First-principles data

Calculations on K3BiBr6 (P21/c) with r2SCAN meta-GGA yield a r2SCAN band gap without spin-orbit coupling of 3.99 eV.

With r2SCAN meta-GGA, we obtain for FeNi (C2/m) a Fe 3d contribution to N(E_F) in states per eV per Fe atom of 0.37 and a Ni 3d contribution to N(E_F) in states per eV per Ni atom of 0.68.

Calculations on MoO3 (No. 129) with r2SCAN meta-GGA yield an average net Bader charge per Mo atom of 2.90 e and an average net Bader charge per O atom of -0.97 e.

With r²SCAN+rVV10, we obtain for La2MgCoSb (No. 123) an elastic tensor component C11 of 106 GPa, an elastic tensor component C12 of 39.9 GPa, an elastic tensor component C13 of 29.4 GPa, an elastic tensor component C33 of 133 GPa, an elastic tensor component C44 of 37.1 GPa and an elastic tensor component C66 of 31.2 GPa.

Calculations on SrCa2AgN (No. 123) with r²SCAN+rVV10 yield a Sr 4d contribution to N(E_F) in states per eV per Sr atom of 0.57, a Ca 3d contribution to N(E_F) in states per eV per Ca atom of 0.39, an Ag 4d contribution to N(E_F) in states per eV per Ag atom of 0.019 and a N 2p contribution to N(E_F) in states per eV per N atom of 0.18.

With r2SCAN meta-GGA, we obtain for TaVFe (No. 74) a magnetic polarization J of 0.42 T and a Fermi-level spin polarization of 34 %.

With r2SCAN meta-GGA, we obtain for Nb2Zn (No. 136) a Nb 4d orbital occupancy per atom of 4.5, a DOS-weighted average of E − E_F over occupied Nb 4d states of -1.80 eV, a Zn 3d orbital occupancy per atom of 9.9 and a DOS-weighted average of E − E_F over occupied Zn 3d states of -7.16 eV.

Calculations on CoAl2O4 (No. 227) with r²SCAN+U yield an elastic tensor component C11 of 294 GPa, an elastic tensor component C12 of 170 GPa and an elastic tensor component C44 of 138 GPa. As measured, it has a C11 of 290.5 GPa (single crystal, ultrasonic), a C12 of 170.3 GPa (single crystal, ultrasonic) and a C44 of 138.6 GPa (single crystal, ultrasonic).

With HSE06 hybrid DFT, we obtain for C4H7N3O3 (No. 14) a calculated minimum vertical gap between the valence and conduction bands of 5.31 eV and a calculated fundamental gap including spin–orbit effects of 5.30 eV.

Calculations on Cu2ZnAlSe4 (No. 121) with r2SCAN meta-GGA yield a K_0 of 70 GPa.

With r2SCAN meta-GGA, we obtain for TiFe2Zn (No. 123) a mean imaginary dielectric constant ε₂ due to interband transitions at wavelengths of 800 to 2500 nm of 37.

Calculations on Rb3IrO4 (No. 139) with r2SCAN meta-GGA yield an effective hole mass parallel to the ab plane of 19 mₑ and an effective mass of holes in the c direction of 14 mₑ.

Calculations on ScIrSb (F-43m) with r2SCAN meta-GGA yield a CIELAB lightness L* of 65, a CIELAB a* of -3, a b* of -9 and a colour coordinate C* (CIELAB) of 10.

With r2SCAN meta-GGA, we obtain for Na2Pt3In (No. 166) a calculated VBM–CBM gap of 0.0 eV.

Calculations on Ni7Sn (No. 225) with r2SCAN meta-GGA yield a ΔE_f of 0.0 eV atom⁻¹.

With r2SCAN meta-GGA, we obtain for Y3Ni2 (No. 65) a reflectance at 450 nm of 53 %, a reflectance at 550 nm of 54 %, a reflectance at 633 nm of 59 % and a reflectance at 650 nm of 59 %.

Calculations on C9H4BrNS3 (No. 15) with r²SCAN+rVV10 yield a distance to the convex hull of 402 meV per atom, an energy of cohesion of 5.03 eV atom⁻¹ and a density ρ of 1.97 g/cm3.

Calculations on PdGaAl (F-43m) with r2SCAN meta-GGA yield a reflectance at 450 nm of 33 %, a reflectance at 550 nm of 78 %, a reflectance at 633 nm of 90 % and a reflectance at 650 nm of 91 %.

Calculations on Ca3Ga2Ge2 (No. 71) with r2SCAN meta-GGA yield a Ge NQCC (absolute value) of 18.7 MHz and a maximum germanium nuclear quadrupole resonance (NQR) frequency of 3.06 MHz.

With r²SCAN+rVV10, we obtain for ordered K0.5Li0.5I0.5Cl0.5 (No. 156) an effective hole mass parallel to the ab plane of 1.3 mₑ and an effective mass of holes in the c direction of 13 mₑ.

With r2SCAN meta-GGA, we obtain for Li2Cu2US4 (No. 12) a ΔE_f of -1.2 eV atom⁻¹.

Calculations on Chevrel-phase Mo3Se4 with r2SCAN meta-GGA yield a Fermi-level density of states of 0.50 per eV per atom.

With r2SCAN meta-GGA, we obtain for RhAuGe2 (R-3m) a Rh 4d orbital occupancy per atom of 8.4, a DOS-weighted average of E − E_F over occupied Rh 4d states of -3.32 eV, an Au 5d orbital occupancy per atom of 9.6, a DOS-weighted average of E − E_F over occupied Au 5d states of -4.43 eV, a Ge 4s orbital occupancy per atom of 1.5 and a DOS-weighted average of E − E_F over occupied Ge 4s states of -8.77 eV.

With r2SCAN meta-GGA, we obtain for Cs2TlPb2F7 (No. 12) an average electron effective mass of 1.20 mₑ.